Calculated properties

PBrF4 (Cmcm) by r2SCAN+D4 → lattice energy 37.0 kJ/mol, lattice energy without the dispersion term 14.7 kJ/mol
ZnAu2Gd (Fm-3m) by r²SCAN → formation energy -0.61 eV/atom
TaHf2YN4 (P6_3/mmc) by r²SCAN → density 11.90 g/cm³, energy above competing phases 103 meV/atom, cohesive energy 7.20 eV/atom, states at Fermi level 0.18 per eV per atom
Zr2BiNaO6 (R-3) by a learned potential, on a structure that the potential relaxed and DFT didn't → volume by a learned potential, on a structure that it relaxed and DFT didn't 14.77 Å³ per atom, formation energy by a learned potential, on a structure that it relaxed and DFT didn't -2.773 eV per atom, energy above rivals by a learned potential, on a structure that it relaxed and DFT didn't 96 meV per atom
CaLiNaCl4 (Cc) by r2SCAN+rVV10 → calculated band gap 6.15 eV
Sc2NiIr5B2 (P4/mbm) by r²SCAN → largest atomic moment 1.01 μB, size of the spin polarisation at Fermi level 15 %
AlZr2 (I4/mmm) by PBEsol → density 5.76 g/cm³, states at Fermi level 0.84 per eV per atom [measured: AlZr2 (phase not stated): density = 5.654 g/cm³ (X-ray density)]
CoAgF3 (R-3c) by r2SCAN+U → magnetic moment 0.00 μB/atom
Ta3Ir13P2 (P4/mmm) by r²SCAN → shear modulus 173.6 GPa, Young's modulus 442 GPa
Al3NiTh (I4mm) by r²SCAN → shear modulus 68 GPa, Young's modulus 169 GPa
AlLiB4 (P6/mmm) by PBE → shear modulus 107 GPa, Young's modulus 252 GPa
InNaS2 (I4_1/amd) by HSE06 → calculated band gap 2.41 eV [measured: InNaS2 (R-3m): band gap = 2.3 eV]
CsKAgSb (Pnma) by r2SCAN+rVV10 → density 4.54 g/cm³, energy above competing phases 11 meV/atom, cohesive energy 2.40 eV/atom
Gd2O2Te (I4/mmm) by r2SCAN+rVV10 → volume 19.5 Å³/atom [measured: volume = 19.67 Å³/atom (diffraction)]
Sn3TlSrRb3 (Cmc2_1) by r²SCAN → volume 43.6 Å³/atom
IrRhGd2 (Fm-3m) by r²SCAN → shear modulus 39.9 GPa, Young's modulus 108 GPa
AuRhDy2 (Fm-3m) by r²SCAN (remark: 4f moments left out) → magnetic moment 0.00 μB/atom
SnMnLaO (P4/nmm) by r²SCAN → largest atomic moment 4.01 μB, magnetisation 0.00 T, size of the spin polarisation at Fermi level 0.0 %, lead of parallel spins over the best other order -50.5 meV per magnetic atom
TcRuI4Cl2 (C2/m) by r2SCAN+rVV10 → magnetic moment 0.00 μB/atom
Rh3Lu2Ge5 (C2/c) by r²SCAN → magnetic moment 0.00 μB/atom
FeBa4O5 (Pmmm) by r2SCAN+U → density 5.96 g/cm³
iron chromium sulfide (C2/m) by r2SCAN+rVV10 → largest atomic moment 3.35 μB, magnetisation 0.00 T, lead of parallel spins over the best other order -72 meV per magnetic atom [measured: FeCr2S4 (Fd-3m): ordered moment = 4.2 μB (for Fe, at 4.2 K, by neutron diffraction, on a powder); FeCr2S4 (spinel, Fd-3m): saturation moment per atom = 0.214 μB]
Nb3Rh3Cs2Te12 (P1) by r2SCAN+rVV10 → volume 34.0 Å³/atom
PdSb2O6 (P-31m) by r²SCAN → largest atomic moment 1.38 μB